Simulation summary

Within AM05, Ti$_{2}$MoN$_{3}$ (space group P$\bar{3}$m1, #164) is found to have a DOS within ~0.2 eV of E$_{F}$ of 0.505 states/eV per atom.

Within DFT (PBEsol), HfZrMo$_{2}$C$_{4}$ (space group C2/m, #12) (-1.6% biaxial strain in the (001) plane) is found to have a DOS within ~0.2 eV of E$_{F}$ of 0.311 states/eV per atom, an energy relative to the unstrained structure of 11.11 meV atom⁻¹ and a mean in-plane normal stress in the tension-positive convention of -10.18 GPa.

Within DFT (PBEsol), K$_{2}$AgNiF$_{6}$ (space group Fm$\bar{3}$m, #225) is found to have a DOS within ~0.2 eV of E$_{F}$ of 0.192 states/eV per atom, a near-E$_{F}$ spin polarization of 72.48 % and a largest single-site spin moment (m$_{max}$) of 1.035 μB.

Within DFT (PBEsol), WTiO$_{4}$ (space group Cmmm, #65) (+3% biaxial strain in the (010) plane) is found to have a DOS within ~0.2 eV of E$_{F}$ of 0.678 states/eV per atom, an energy relative to the unstrained structure of 34.59 meV atom⁻¹ and a mean in-plane normal stress in the tension-positive convention of 16.30 GPa.

HfZrN2 (space group P4/mmm) (+3% biaxial strain in the (100) plane, other dimensions held) was studied in vdW-DF-C09, where its DOS within ~0.2 eV of E$_{F}$ equals 0.314 states/eV per atom and its mean Fermi velocity ⟨v$_{F}$⟩ equals 10.02 10⁵ m/s.

NiFe (space group Pm-3m) (at 2.5 GPa) was studied in DFT (PBE), where its DOS within ~0.2 eV of E$_{F}$ equals 1.556 states/eV per atom, its near-E$_{F}$ spin polarization equals -80.84 % and its largest single-site spin moment (m$_{max}$) equals 2.770 μB. Experiment gives NiFe (alloy, Fm-3m) at ambient pressure an ordered moment of 2.6 μB (for Fe, neutron diffuse scattering).

Within DFT (PBEsol), ZrHf$_{3}$Si$_{2}$Ge$_{2}$ (space group Pmm2, #25) (at 12 GPa) is found to have a DOS within ~0.2 eV of E$_{F}$ of 0.412 states/eV per atom.

beta-MgPd$_{3}$ was studied in DFT-LDA, where its DOS within ~0.2 eV of E$_{F}$ equals 0.910 states/eV per atom.

Within DFT (PBEsol), Al$_{2}$Ga$_{2}$NAs$_{3}$ (space group Pm, #6) is found to have a DOS within ~0.2 eV of E$_{F}$ of 0.033 states/eV per atom.

Within DFT (PBEsol), wüstite (iron monoxide) (+3.38% shear strain between [110] and [001]) is found to have a DOS within ~0.2 eV of E$_{F}$ of 0.634 states/eV per atom, a mean Fermi velocity ⟨v$_{F}$⟩ of 3.165 10⁵ m/s, a near-E$_{F}$ spin polarization of -94.45 %, a largest single-site spin moment (m$_{max}$) of 3.523 μB, an energy relative to the unstrained structure of 1.030 meV atom⁻¹ and a tangential stress of 0.966 GPa. Experimentally, FeO (Fm-3m) has an ordered moment of 4.03 μB (for Fe, for the composition Fe₀.₉₉O, at 8 K, by neutron diffraction, on a powder).

Cu$_{2}$BiSb (space group P$\bar{6}$m2, #187) (-3% biaxial strain in the (0001) plane) was studied in PBEsol+D3(BJ), where its DOS within ~0.2 eV of E$_{F}$ equals 0.408 states/eV per atom and its mean Fermi velocity ⟨v$_{F}$⟩ equals 8.379 10⁵ m/s.

Within DFT (r2SCAN), Pt$_{2}$Ge (space group P6$_{3}$/mmc, #194) is found to have a DOS within ~0.2 eV of E$_{F}$ of 0.483 states/eV per atom.

SnTiN$_{2}$ (space group R$\bar{3}$m, #166) was studied in DFT-LDA, where its DOS within ~0.2 eV of E$_{F}$ equals 0.176 states/eV per atom and its mean Fermi velocity ⟨v$_{F}$⟩ equals 2.732 10⁵ m/s.

Within DFT-LDA, AgCu2Sn (space group Pmm2) (remark: doubtful) is found to have a DOS within ~0.2 eV of E$_{F}$ of 0.266 states/eV per atom.

Ru$_{3}$NiSi$_{4}$ (space group Pm, #6) (-1.2% biaxial strain in the (100) plane) was studied in DFT (PBEsol), where its DOS within ~0.2 eV of E$_{F}$ equals 0.399 states/eV per atom, its energy relative to the unstrained structure equals 4.334 meV atom⁻¹ and its mean in-plane normal stress in the tension-positive convention equals -4.414 GPa.

BaAg$_{2}$Ga (space group R$\bar{3}$m, #166) (+1.5% biaxial strain in the (0001) plane, other dimensions held) was studied in PBE+D4, where its DOS within ~0.2 eV of E$_{F}$ equals 0.584 states/eV per atom.

Within DFT (r2SCAN), Co$_{2}$Ni (space group Cm, #8) (+3% uniaxial strain along [001]) is found to have a DOS within ~0.2 eV of E$_{F}$ of 0.837 states/eV per atom, a near-E$_{F}$ spin polarization of -69.52 %, a largest single-site spin moment (m$_{max}$) of 1.910 μB, an energy relative to the unstrained structure of 7.330 meV atom⁻¹ and a uniaxial stress (+ tensile, − compressive) of 7.334 GPa.

CoRu (space group Cmmm, #65) (at 6 GPa) was studied in DFT (r2SCAN), where its DOS within ~0.2 eV of E$_{F}$ equals 1.042 states/eV per atom, its mean Fermi velocity ⟨v$_{F}$⟩ equals 4.721 10⁵ m/s, its near-E$_{F}$ spin polarization equals -19.64 % and its largest single-site spin moment (m$_{max}$) equals 2.036 μB.

Within DFT-LDA, AuPb4 (space group Ccce) (started as Aea2) is found to have a DOS within ~0.2 eV of E$_{F}$ of 0.504 states/eV per atom and an energy per atom referenced to the Ccce structure of 0.000 meV atom⁻¹.

Within PBE+SOC, Nb3TaCN3 (space group Pmm2) is found to have a DOS within ~0.2 eV of E$_{F}$ of 0.481 states/eV per atom.

Within DFT (PBEsol), WSnO$_{4}$ (space group Cmmm, #65) is found to have a DOS within ~0.2 eV of E$_{F}$ of 0.434 states/eV per atom.

Within revTPSS, HfZrCN (space group P4/mmm, #123) is found to have a DOS within ~0.2 eV of E$_{F}$ of 0.230 states/eV per atom and a mean Fermi velocity ⟨v$_{F}$⟩ of 8.658 10⁵ m/s.

Zr$_{2}$NiZnGe$_{2}$ (space group Immm, #71) was studied in DFT (PBEsol), where its DOS within ~0.2 eV of E$_{F}$ equals 0.409 states/eV per atom.

Within DFT-LDA, Si$_{2}$CGe (space group P3m1, #156) (+1% biaxial strain in the (10-10) plane) is found to have a DOS within ~0.2 eV of E$_{F}$ of 0.247 states/eV per atom, an energy relative to the unstrained structure of 2.166 meV atom⁻¹ and a mean in-plane normal stress in the tension-positive convention of 2.352 GPa.

Within WC, Ni$_{6}$InAs (space group P4/mmm, #123) (+2.4% biaxial strain in the (100) plane, other dimensions held) (remark: doubtful) is found to have a DOS within ~0.2 eV of E$_{F}$ of 0.628 states/eV per atom.

Within DFT (r2SCAN), vanadium disilicide (space group I4/mmm, #139) is found to have a DOS within ~0.2 eV of E$_{F}$ of 0.385 states/eV per atom.

Within DFT (PBEsol), AgIn$_{4}$AuSn$_{4}$ (space group C2, #5) (+2.4% biaxial strain in the (010) plane) (remark: doubtful) is found to have a DOS within ~0.2 eV of E$_{F}$ of 0.537 states/eV per atom and an energy relative to the unstrained structure of 3.636 meV atom⁻¹.

Within revTPSS, Mn2Sb (space group P4/nmm) (remark: not the ground state) is found to have a DOS within ~0.2 eV of E$_{F}$ of 0.822 states/eV per atom, a near-E$_{F}$ spin polarization of -36.80 % and a largest single-site spin moment (m$_{max}$) of 3.069 μB. As measured, it has an ordered moment of 2.13 μB (Cu2Sb type, for Mn, M(I) site).

Hf$_{2}$CuAl (space group P3m1, #156) (on the lattice of Ti2CuAl) was studied in DFT (PBE), where its DOS within ~0.2 eV of E$_{F}$ equals 0.573 states/eV per atom, its mean Fermi velocity ⟨v$_{F}$⟩ equals 3.179 10⁵ m/s, its polarization-averaged intraband plasma energy equals 3.552 eV, its in-plane Drude plasma frequency equals 4.010 eV, its free-carrier plasma energy in the c direction equals 2.387 eV and its direction-averaged ρλ equals 16.58 10⁻¹⁶ Ω m².

HfScAuGa (space group F$\bar{4}$3m, #216) was studied in DFT (PBE), where its DOS within ~0.2 eV of E$_{F}$ equals 1.266 states/eV per atom and its mean Fermi velocity ⟨v$_{F}$⟩ equals 2.060 10⁵ m/s.

Within DFT (PBEsol), Hf$_{2}$Ta$_{2}$NbC$_{5}$ (space group R$\bar{3}$m, #166) is found to have a DOS within ~0.2 eV of E$_{F}$ of 0.266 states/eV per atom.

TaNi (space group P4/nmm, #129) (at 7.5 GPa) was studied in DFT-LDA, where its DOS within ~0.2 eV of E$_{F}$ equals 0.551 states/eV per atom and its mean Fermi velocity ⟨v$_{F}$⟩ equals 4.507 10⁵ m/s.